Relaxed structures from a DFT study of Sb on S's site in ZnS (F-43m)

They can include metastable forms and reference structures, such as a clean host or a free molecule. Learned potentials proposed many of the starting structures, and made any amorphous part.

A periodic cell (S26SbZn27, charge +3), relaxed in HSE06:
54
Lattice="-8.0852 0 8.0852 0 8.0852 8.0852 -8.0852 8.0852 0" pbc="T T T"
Zn -2.708 5.386 2.722
Zn -0.301 3.069 2.993
Zn -5.103 7.897 2.993
S -4.035 4.003 4.046
S -9.39 9.382 4.013
S -6.748 6.719 4.058
Zn -10.78 5.41 5.387
Zn -5.358 5.382 5.382
Zn -2.707 8.037 5.376
Zn -10.772 10.779 5.396
Zn -8.104 13.469 5.405
Zn -8.047 8.083 5.454
Zn -5.379 10.771 5.46
S -6.791 4.057 6.71
S -9.44 6.749 6.73
S -4.037 6.712 6.749
S -9.418 12.091 6.748
S -12.156 9.381 6.776
S -6.723 9.426 6.756
Zn -0.332 7.899 7.735
Zn -5.089 3.069 7.782
Zn -8.08 5.458 8.086
Zn -10.716 8.085 8.121
Zn -5.387 8.079 8.089
Zn -8.062 10.761 8.106
Zn -2.77 10.779 8.074
Zn -5.397 13.433 8.106
Zn -10.753 13.472 8.064
S -9.461 4.058 9.376
S -12.122 6.729 9.418
S -6.734 6.741 9.431
Sb -14.84 9.204 9.411
S -9.413 9.425 9.445
S -4.053 9.429 9.425
S -6.731 12.116 9.436
S -12.094 12.144 9.487
S -9.407 14.831 9.454
Zn -5.393 5.457 10.776
Zn -8.078 8.078 10.778
Zn -2.751 8.094 10.751
Zn -10.708 10.77 10.789
Zn -5.398 10.767 10.768
Zn -8.057 13.433 10.773
S -9.423 6.713 12.126
S -6.742 9.429 12.111
S -9.434 12.163 12.123
S -12.118 14.837 12.13
S -12.068 9.486 12.185
S -14.765 12.14 12.157
Zn -5.416 8.091 13.412
Zn -8.091 10.78 13.396
S -9.517 9.5 14.732
S -12.128 12.164 14.818
S -14.798 14.821 14.83
